With r2SCAN+U, we obtain for MnCrO$_{4}$ [No. 65] a volume of 9.4 Å³ per atom. Experimentally, MnCrO4 (Cmcm) has a volume of 12.84 Å³/atom (298 K, diffraction).

With derived from the RPA on a second structure type (on r2SCAN's orbitals), we obtain for B3 MgTe (type: rock salt) an abs(ΔE$_{RPA}$) relative to the B1 phase of 50 meV atom⁻¹.

Calculations on Y4Rh7Ge6 [Cmmm] with r²SCAN yield a calculated density of 8.60 g cm⁻³, a decomposition energy ΔE$_{d}$ (compound minus competing phases) of 91 meV atom⁻¹, a cohesive energy (E$_{coh}$) of 5.49 eV atom⁻¹ and a density of states at the Fermi energy of 0.49 per eV per atom.

With r²SCAN, we obtain for V$_{2}$AsSe [No. 187] a volume of 17.6 Å³ per atom.